Calculated properties

LiHCO₃ (C2) by r²SCAN -> formation energy -1.60 eV per atom
CuPbS₄Ta (I4̄) by r2SCAN+rVV10 -> formation energy -0.72 eV per atom
Ce in a {Y₉Ca₃}[Hf₄Mg₄](Al₉Si₃)O₄₈ host by ΔSCF with PBEsol -> emission energy 2.423 eV
AsCsO₂ (Pbcm) by r²SCAN -> density 4.38 g/cm³, energy above competing phases -6 meV/atom, cohesive energy 3.93 eV/atom
AuMoS₂ (P6̄m2) by GGA-PBE -> density 8.40 g/cm³, cohesive energy 4.35 eV/atom, states at Fermi level 0.34 per eV per atom
Na₂O₃Sn (C2/c) by r²SCAN -> density 4.90 g/cm³, energy above competing phases -107 meV/atom, cohesive energy 4.25 eV/atom
K2CdO2 (I4/mmm) by r²SCAN -> formation energy -1.24 eV per atom
Au₃BiIn (Cc), (201) surface by r2SCAN+rVV10 -> surface energy 0.71 J/m²
AsLi₂Na (P6₃/mmc) by r²SCAN -> volume 20.3 Å³ per atom
CoLaO₃ (C2/c) by r2SCAN+U -> volume 11.9 Å³ per atom; vs measured: volume = 11.11 Å³/atom (diffraction)
Bi₂NiSm (I4/mmm) by r²SCAN -> volume 24.8 Å³ per atom
HfLu₂ (C2/m) by r²SCAN -> volume 26.3 Å³ per atom